r2SCAN run on TiRuTe [#216], Se_Te defect, 1 in 8 finished: ΔE_sub = 0.23 eV
PBEsol run on (10-10)-oriented Pb5Sb surface [#155], 5.2 Å film finished: surface energy γ = 0.38 J/m2
CHGNet 0.3.0 (machine-learned potential) run on (010)-oriented Pb2SeTe surface [#26], 22.6 Å film finished: surface energy γ = 0.17 J/m2
PBEsol run on TiSi2, (010) film, about 10 Å thick, with Al for the outermost Si finished: vacuum work function = 4.48 eV
PBE run on SrCaTi2O6 [#121] finished: one-third of the trace of the high-frequency dielectric tensor = 6.228, direction-averaged n(0) = 2.496, birefringence Δn (ne − no) = 0.012
MACE-MPA-0 (machine-learned potential) run on Nb2CN [#166], V_C⁰ defect, 28-atom cell, from the pure elements finished: formation enthalpy = 0.66 eV
revPBE+D3(BJ) run on SrF2, (111) film, about 10 Å thick, with Cl for the outermost F finished: electron affinity χ = 3.32 eV
PET-MAD-S 1.6+D3(BJ) (machine-learned potential) run on Ga7AlP2As6 [#146], Al_Ga⁰ defect (site 2 of 3), 32-atom cell, from the pure elements finished: formation enthalpy = -0.29 eV
r2SCAN run on cadmium chromium sulfide thiospinel, Pt_Cr defect, 25% Pt (remark: doubtful: the moment doesn't fit the electron count, so bands are partly filled on this k-mesh) finished: net spin magnetization integrated over the cell = 8.294 Bohr magnetons, maximum local spin moment = 3.017 Bohr magnetons
MACE-MPA-0+D3(BJ) (machine-learned potential) run on Cd2AsCl [#156] (remark: doubtful: it relaxed to a cell whose proportions differ from the given one's by over 8%) finished: bulk modulus B = 32 GPa
r2SCAN run on (100)-oriented Y3Au2 surface [#127], 4.0 Å film finished: vacuum work function = 3.20 eV
PBE run on MoW2N3 [#155] finished: elastic constant C33 = 705.6 GPa, elastic constant C44 = 116.6 GPa, Poisson's ratio (Hill) = 0.300
LDA run on HfTa3Si4 [#25] finished: calculated band gap Eg = 0.00 eV
PBE0@PBE run on B2CSe, sheet finished: calculated band gap Eg = 2.00 eV
PBEsol run on (11-20)-oriented copper gallium sulfide surface [#156], 5.6 Å film finished: calculated band gap Eg = 0.88 eV; vs experimental value: bulk CuGaS2 (chalcopyrite, I-42d): band gap 2.4 eV
PBEsol run on HfSn2SiO8 [Cmm2], neutral O vacancy (site 1 of 4), 24-atom cell, from the pure elements finished: formation enthalpy = 4.33 eV
r2SCAN run on (11-20)-oriented alumina surface [#160], 7.5 Å film finished: electron affinity χ = 2.98 eV; vs experimental value: Al2O3 (phase not stated): electron affinity 1.92 eV
r²SCAN+D4 run on CaCH2O3Cl [C2/m], neutral Ca vacancy, 32-atom cell, from the pure elements (remark: doubtful: it includes the strain energy of another functional's geometry) finished: formation enthalpy = 8.72 eV
WC run on (001)-oriented B20 manganese monosilicide surface, 6.7 Å film finished: density of states within about 0.2 eV of the Fermi energy = 0.594 states/eV per atom, degree of spin polarisation around EF = -37.40 %, maximum local spin moment = 2.625 Bohr magnetons
PBEsol run on (010)-oriented AgInSn surface [#8], 8.5 Å film finished: vacuum work function = 3.92 eV
PBEsol run on CoAgCu2Al6 [#156], V_Al⁰ defect (next to 1 Ag, 6 Al, 1 Co and 3 Cu), 30-atom cell, from the pure elements (remark: doubtful) finished: formation enthalpy = 1.54 eV
PBEsol run on KRbWCl6 [#216] finished: density of states within about 0.4 eV of the Fermi energy = 0.796 states/eV per atom
LDA run on Mo2S3Se [#11], two-dimensional (2D) nanosheet, 2 layers finished: ionization energy = 5.87 eV
PBEsol run on (100)-oriented PdNiSi2 surface [#31], 5.1 Å film finished: mean nearest-neighbour distance = 2.277 Å, film thickness t from the outermost nuclear positions = 3.401 Å, shortest interatomic distance = 2.221 Å
PBEsol run on (001)-oriented MnP-type platinum monogermanide surface [#62], 9.3 Å film finished: density of states within about 0.2 eV of the Fermi energy = 0.457 states/eV per atom
MACE-MPA-0 (machine-learned potential) run on (100)-oriented magnesium metasilicate surface [#12], 6.2 Å film finished: surface energy γ = 0.19 J/m2
PBEsol run on SnGe2N4 [#74], C_N defect (next to 3 Ge and 1 Sn), 6.25% C finished: net spin magnetization integrated over the cell = 1 Bohr magnetons, maximum local spin moment = 0.244 Bohr magnetons
PET-OMat-S (machine-learned potential) run on CuRh2Se4 [#141], Cu_Rh⁰ defect, 28-atom cell, from the pure elements finished: formation enthalpy = 1.11 eV
SevenNet-l3i5 (machine-learned potential) run on Li2AlGaO4 [Pc] finished: formation enthalpy = -2.39 eV atom⁻¹
rev-vdW-DF2 run on GeBi2Sb2Te7 [P3m1] finished: calculated widest band gap in the vicinity of the Fermi level = 0.244 eV, calculated highest occupied to lowest unoccupied eigenvalue gap = 0.244 eV
MACE-MPA-0 (machine-learned potential) run on chalcopyrite-type zinc germanium phosphide finished: volume per atom = 20.6 A^3/atom; vs experimental value: volume 20.05 Å³/atom (diffraction)
PBE run on PtSeTe [#156] finished: lattice parameter a = 3.952 Å, lattice constant c = 5.242 Å, crystal density = 9.407 g/cc, mean nearest-neighbour distance = 2.628 Å, shortest interatomic distance = 2.606 Å